Computed values

PET-OMat-S (machine-learned potential) predicts that Bi₄Pt [P4/nbm] (remark: without LO-TO splitting) has a top optical phonon of 99 cm⁻¹.
PBEsol+D3 predicts that B1 aluminum nitride (+2% strain applied along the [111] axis) (remark: without LO-TO splitting) has a top optical phonon of 470 cm⁻¹. In experiments on AlN (F-43m), the highest zone-centre phonon is 646 cm⁻¹ (film, infrared spectroscopic ellipsometry).